{"compound": "ZnCdTe2", "space_group": "No. 115", "system": "+3.6% biaxial strain in the (001) plane", "method": "GW (G₀W₀@PBE)", "calculated band gap [eV]": 1.69}
{"compound": "Zn4HfSiO8", "space_group": "No. 82", "method": "LDA", "calculated band gap [eV]": 2.69}
{"compound": "orthorhombic tridymite (silicon(IV) oxide)", "space_group": "No. 20", "method": "mBJ", "calculated band gap [eV]": 8.79, "expt.": "SiO2 (quartz, P3121): band gap = 9.0 eV (approximate)"}
{"compound": "NaAuC2N2", "space_group": "No. 148", "system": "at 7.5 GPa", "method": "optB88-vdW", "calculated band gap [eV]": 0.40}
{"compound": "α-Na2MgPb", "method": "TPSS", "calculated band gap [eV]": 0.00, "expt.": "band gap = 0 eV (metallic, no gap)"}
{"compound": "LiNbO3", "space_group": "C2/m", "system": "-1.5% biaxial strain in the (010) plane", "method": "LDA", "calculated band gap [eV]": 3.47, "expt.": "unstrained LiNbO3 (ferroelectric, R3c): optical gap = 3.78 eV (direct, optical absorption)"}
{"compound": "beta-Ca3Al2N4", "method": "PBE", "calculated band gap [eV]": 2.54}
{"compound": "Sr2GaSbO6", "space_group": "No. 127", "method": "PBEsol", "calculated band gap [eV]": 0.82, "expt.": "Sr2GaSbO6 (B-site ordered tetragonal double perovskite, I4/m): band gap = 3.83 eV (powder, 300 K, diffuse reflectance)"}
{"compound": "Sc2Ge2Te5", "space_group": "No. 164", "method": "GW (G₀W₀@PBE)", "calculated band gap [eV]": 1.05}
{"compound": "sodium ferrate(VI) (Na2FeO4)", "space_group": "No. 63", "method": "r²SCAN", "calculated band gap [eV]": 1.32}
{"compound": "LuYZrTa", "space_group": "No. 25", "method": "optB88-vdW", "calculated band gap [eV]": 0.00}
{"compound": "cubic antiperovskite Ca3BiN", "method": "PBEsol+D3(BJ)", "calculated band gap [eV]": 0.28}
{"compound": "Sr2SnRuO6", "space_group": "No. 123", "method": "PBE", "calculated band gap [eV]": 0.00}
{"compound": "cobaltous chloride (CoCl2)", "system": "nanosheet, +4% uniaxial strain along a shortest lattice vector", "method": "HSE06", "calculated band gap [eV]": 3.69}
{"compound": "Na2ClBr", "space_group": "R-3m", "method": "HSE06@PBE", "calculated band gap [eV]": 5.69}
{"compound": "As2Sb2Se3Te3", "space_group": "No. 8", "system": "at 4.5 GPa", "method": "r²SCAN", "calculated band gap [eV]": 0.00}